Formula, Symmetry, Case, Theory, Remark, Result, lab value
PtTe2, -, sheet, r2SCAN, -, lowest optical phonon at the zone centre (negative if imaginary) 130.3 cm⁻¹, -
Sn3Si3C4Ge2, P3m1, at 20 gigapascals, PBE, -, lattice constant a 3.179 Å; lattice constant c 19.66 Å; density 6.117 g/cm³; mean distance to the nearest neighbour 2.061 Å; shortest distance from Sn to its first shell of neighbours 2.042 Å; longest distance from Sn to its first shell of neighbours 3.179 Å, -
LiNaO4, P2/m, -, PBEsol, -, lattice constant a 3.998 Å; lattice constant b 3.309 Å; lattice constant c 4.888 Å; density 2.412 g/cm³; mean distance to the nearest neighbour 1.616 Å; β of the conventional cell 90.55 °, -
YCu4Al8, I4/mmm, -, rev-vdW-DF2, -, density of states within about 0.4 eV of the Fermi level 0.273 states/eV per atom, -
Hf3Nb3CN5, P2/m, -, PET-MAD-S 1.6 (machine-learned potential), -, volume 11.4 Å³/atom, -
SrPbBiTaO6, Amm2, Amm2 order with 0% unlike pairs, PBEsol, -, volume 16.5 Å³/atom, -
SnGeO2, P4/nmm, -, rev-vdW-DF2, -, formation energy -1.32 eV/atom, -
PdCoSi2, P4/mmm, -, r2SCAN, doubtful: it includes the strain energy of another functional's geometry, formation energy -0.20 eV/atom, -
delta-HfN, -, ε_biax = +2.25% in the (001) plane, MACE-MPA-0 (machine-learned potential), -, volume 12.0 Å³/atom, unstrained HfN (Fm-3m): volume 11.53 Å³/atom (diffraction)
TaCu3As2I2, Imm2, -, PBEsol, -, volume 24.1 Å³/atom, -
AlIn2As2Sb, P3m1, -, r2SCAN, -, lattice constant a 4.318 Å; lattice constant c 10.67 Å; density 5.089 g/cm³; mean distance to the nearest neighbour 2.623 Å; shortest distance from In to its first shell of neighbours 2.627 Å; longest distance from In to its first shell of neighbours 2.744 Å, -
AlGa5P6, Cm, uniaxially strained by -2% along [010], PBE, -, volume 20.6 Å³/atom, -
Co6ZrGe4Si2, P-6m2, -, vdW-DF-cx, -, formation energy -0.46 eV/atom, -
HfFe2BaO6, R3, -, PBEsol, -, calculated smallest direct gap 0.893 eV, -
GaNi2Sb, Pmn21, ε_biax = +3.6% in the (001) plane, PBEsol, doubtful, "mean in-plane stress, positive in tension 2.847 GPa", -
ZnCl2, I-42d, -, PBE, -, bulk modulus 7 GPa, ZnCl2 (phase not stated): bulk modulus 15.1 GPa (low-pressure phase)
HfSn3O8, Immm, -, PBE, -, hole mass (harmonic mean over directions) 1.625 m_e, -
inverse perovskite PbBa3O, -, ε_biax = -0.8% in the (001) plane, PBE+SOC, -, calculated band gap 0.00 eV, -
SnGe4Si, Imm2, ε_biax = +2% in the (001) plane, PBE, -, volume 26.0 Å³/atom, -
InGa3Te2Se2, P3m1, -, SevenNet-0+D3(BJ) (machine-learned potential), -, lowest optical phonon at the zone centre (negative if imaginary) 14.95 cm⁻¹, -
SnTiPb2O6, R3m, -, PBE, -, formation energy -1.80 eV/atom, -
sphalerite ZnTe, -, ε_biax = +3.6% in the (001) plane, PBEsol+D3, -, hole mass (harmonic mean over directions) 0.133 m_e, "unstrained ZnTe (zincblende, F-43m): hole mass 0.6 m_e"
AlGaSb2, P-4m2, -, HSE06@PBE, -, calculated band gap 0.88 eV, -
Bi2Mg2Ca, P-3m1, uniaxially strained by +1% along [1-100], PET-OMat-S (machine-learned potential), without LO-TO splitting, highest zone-center phonon frequency 223 cm-1, -